Calculated properties

With PBE, we obtain for PbSnSTe [R3m, No. 160] a lattice constant a of 4.387 Å, a lattice constant c of 21.61 Å, a density of 6.713 g/cm³, a mean distance to the nearest neighbour of 3.018 Å and a shortest distance between two atoms of 2.954 Å.
With LDA, we obtain for the LaNiSi₂ (001) surface [Cmcm, No. 63] (4.1 Å thick) a work function of 3.83 eV.
Calculations on TiNbO₄ [P4̄2₁m, No. 113] with PBE (remark: doubtful: it includes the strain energy of another functional's geometry) yield a formation energy of -2.78 eV/atom.
Calculations on an ultrathin sheet of BiSbS₃ [C2/m, No. 12] (2 ML) with PBE+D3(BJ) yield a cleavage energy of 0.35 J/m2.
Calculations on the Ca₂VN₃ (001) surface [C2/c, No. 15] (5.7 Å thick) with PBE yield an electron affinity of 2.74 eV.
Calculations on the NbTaC₂ (110) surface [P4/mmm, No. 123] (11.2 Å thick) with PBEsol yield a density of states within about 0.2 eV of the Fermi level of 0.352 states/eV per atom.
Calculations on the TiAl (001) surface [C2/m, No. 12] (13.0 Å thick) with LDA yield a work function of 3.90 eV.
With PBEsol, we obtain for neutral V_Ge in a sheet of GeBi₂Te₄ (+1% in-plane biaxial strain, 28-atom supercell) a work function of 5.27 eV.
With PBE, we obtain for Ni3Ti-type HfPd₃ a formation energy of -0.87 eV/atom. Measurements on it find a formation enthalpy of -354 kJ/mol, or -0.917 eV per atom.
With r2SCAN, we obtain for the (110) surface of TiCoCuAl [Pmm2] (8.7 Å film) a mean distance to the nearest neighbour of 2.403 Å, a distance between the film's outermost nuclei of 6.828 Å and a shortest distance between two atoms of 2.345 Å.
Calculations on MgAg₂SiTe₄ [C2, No. 5] with MACE-MPA-0 (machine-learned potential) yield a volume of 32.3 Å³/atom.
With PBE, we obtain for BaTaS₃ [P6₃/mmc, No. 194] a density of states within about 0.2 eV of the Fermi level of 0.282 states/eV per atom.
With PBEsol, we obtain for InGa₅P₃As₃ [Pm, No. 6] a computed widest gap near the Fermi level of 0.726 eV and a computed gap between filled and empty levels of 0.726 eV.
Calculations on Cu₃In₂AlO₆ [C2/m, No. 12] with PBE yield a computed widest gap near the Fermi level of 0.707 eV and a computed gap between filled and empty levels of 0.707 eV.
Calculations on the (100) surface of Pt2Si [I4/mmm] (6.0 Å film) with PET-OMat-S (machine-learned potential) yield a surface energy of 1.45 J/m2.
With PBE, we obtain for the D022-TiGa₃ (100) surface (3.8 Å thick) a density of states within about 0.2 eV of the Fermi level of 0.869 states/eV per atom.
With PBEsol, we obtain for the HgZnSe₂ (112̄0) surface [P3m1, No. 156] (4.1 Å thick) a computed band gap of 1.98 eV.
With PBE, we obtain for HfTiV₂O₈ [C222, No. 21] (remark: doubtful: it includes the strain energy of another functional's geometry) a formation energy of -2.77 eV/atom.
With PBE, we obtain for the LiAg₂ (0001) surface [P3̄m1, No. 164] (13.7 Å thick) a mean distance to the nearest neighbour of 2.752 Å, a distance between the film's outermost nuclei of 11.16 Å and a shortest distance between two atoms of 2.747 Å.
With LAK, we obtain for HfSn₃Se₈ [P2/m, No. 10] a density of states within about 0.4 eV of the Fermi level of 0.041 states/eV per atom.
Calculations on S_C in Zr₃CN [R3c, No. 161] (on 1 of 6 sublattice sites) with r2SCAN+D3(BJ)-ATM yield a density of states within about 0.4 eV of the Fermi level of 0.539 states/eV per atom.
With PET-OMat-S (machine-learned potential), we obtain for Li₂AgSb [Cmcm, No. 63] (remark: without LO-TO splitting) a highest zone-center phonon of 350 cm-1.
With PBEsol, we obtain for TiCuAl3 [P3m1] a lattice constant a of 4.166 Å and a lattice constant c of 5.406 Å.
With r2SCAN+D3(BJ), we obtain for Hf₂ZrSe₄Te₂ [C2/m, No. 12] a lattice constant a of 14.67 Å, a lattice constant b of 3.838 Å, a lattice constant c of 9.149 Å, a density of 6.857 g/cm³, a mean distance to the nearest neighbour of 2.711 Å and a β of the conventional cell of 106.6 °.
With LDA, we obtain for an ultrathin sheet of HfZrN₂Cl₂ [R3m, No. 160] (thickness 1 layer) an ionization potential of 6.92 eV.
With PBE+D3(BJ), we obtain for an ultrathin sheet of MoReS₄ [C2/m, No. 12] (thickness 1 layer) a cleavage energy of 0.59 J/m2.
With PBEsol, we obtain for SrCaAu4O8 [I-4] a shear modulus (Hill average) of 46.83 GPa, a Young's modulus (Hill average) of 122.8 GPa, a highest zone-centre vibration of the computed cell of 621.9 cm⁻¹, an energy of mixing from SrAu2O4 and CaAu2O4 in the I41/a structure of 3.127 meV/atom, a Poisson's ratio (Hill average) of 0.311 and a longitudinal speed of sound in a polycrystal of 4.288 km/s.
With PBEsol, we obtain for the InGaNSb (112̄0) surface [P3m1, No. 156] (3.9 Å thick) an electron affinity of 3.59 eV.
With PBE, we obtain for P substituting for O (site 1 of 2) in HfZrSi2O8 [I-4] (1 in 16) a lattice constant a of 4.859 Å, a lattice constant c of 10.81 Å, a mean distance from the doped site to its nearest neighbour of 2.171 Å and a change in volume per atom of 6.109 %.
With B3LYP+D3(BJ)-ATM, we obtain for the (11-20) surface of ScInN2 [P3m1] (8.9 Å film) an electron affinity of 2.76 eV.
Calculations on an ultrathin sheet of MoSSe [Pm, No. 6] (thickness 1 layer) with PBE+D3(BJ) (remark: doubtful) yield an ionization potential of 5.97 eV.
With PBE, we obtain for AgO₄I [I4̄2m, No. 121] (ε_biaxial = -1%, strain plane (001) in the ordered-cell basis) a computed widest gap near the Fermi level of 1.841 eV and a computed gap between filled and empty levels of 0.205 eV. Measurements on unstrained AgO4I (I41/a) find a band gap of 1.69 eV (direct).